crystal; space group; case; observed; functional; remark; result
ordered Ta2Si0.75Ge0.25; P422, no. 89; -; -; OFR2; -; mean density of states in a window of roughly ±0.4 eV centred on E_F 0.585 states/eV per atom
RbTlPb2Cl6; R3, no. 146; -; -; GGA-PBEsol; without LO-TO splitting; highest Γ-point phonon frequency 236 cm-1
Mn3HgS2Te2; P3m1, no. 156; -; -; PBEsol+SOC; not the ground state; "mean density of states in a window of roughly ±0.2 eV centred on E_F 0.399 states/eV per atom; largest single-site spin moment (m_max) 4.367 Bohr magnetons; maximum absolute m_orb over all atomic sites 0.032 Bohr magnetons"
ordered Ba0.75Ca0.25Te; Cmmm, no. 65; -; -; r²SCAN0; -; theoretical lowest direct band-gap energy E_dir 3.162 eV
FeRh2In; Fm-3m, no. 225; -; -; BLYP; -; magnetic moment per atom 1.04 μB/atom
AlZnSn; P63mc, no. 186; -; -; HSE; -; theoretical band gap 0.00 eV
GaAl3N3Bi; P3m1, no. 156; -; -; HSE; doubtful: it includes the strain energy of another functional's geometry; formation energy -0.91 eV/atom
tetragonal YNbO4; -; +2.4% biaxial strain in the (001) plane, other dimensions held; -; GGA-PBEsol; -; "strain energy 15.54 meV atom⁻¹; average of the two in-plane principal stresses (tension taken as positive) 7.993 GPa"
La3GeS2; Immm; -; -; HSE; -; mean density of states in a window of roughly ±0.4 eV centred on E_F 0.276 states/eV per atom
LaAgCuAl3; P-6m2, no. 187; -; -; PET-MAD-S 1.6 (machine-learned potential); -; formation energy -0.43 eV/atom
AgAuAlGaSe4; I-4, no. 82; -; -; GGA-PBEsol; -; atomic volume 24.1 A^3/atom
ordered Rb0.5K1.5O; P-4m2, no. 115; -; -; PET-OMAD-S (machine-learned potential); -; "elastic stiffness c44 4.52 GPa; Poisson's ratio from the Hill-averaged bulk and shear moduli 0.357; aggregate compressional wave velocity V_P 3.883 km/s; transverse wave speed c_T in a polycrystalline solid 1.830 km/s; θ_D from the mean sound velocity 218.3 K"
ZrSe5; Cmcm; -2.4% uniaxial strain along [001], other dimensions held; -; r²SCAN+D3(BJ); doubtful; frequency of the lowest Γ-point optical mode (negative values denote imaginary frequencies) -77.28 cm-1
MnCo2Sn; Fm-3m; -1.5% biaxial strain in the (001) plane; unstrained MnCo2Sn (Fm-3m): volume 13.57 Å³/atom (diffraction); PET-OMat-S (machine-learned potential); -; atomic volume 13.2 A^3/atom
LaTlOSe2; Aem2, no. 39; on the lattice of LaInOSe2; -; TM; -; theoretical band gap 0.42 eV
TiTa3Nb2C3; P3m1, no. 156; -; -; PET-OMat-S (machine-learned potential); -; frequency of the lowest Γ-point optical mode (negative values denote imaginary frequencies) 42.75 cm-1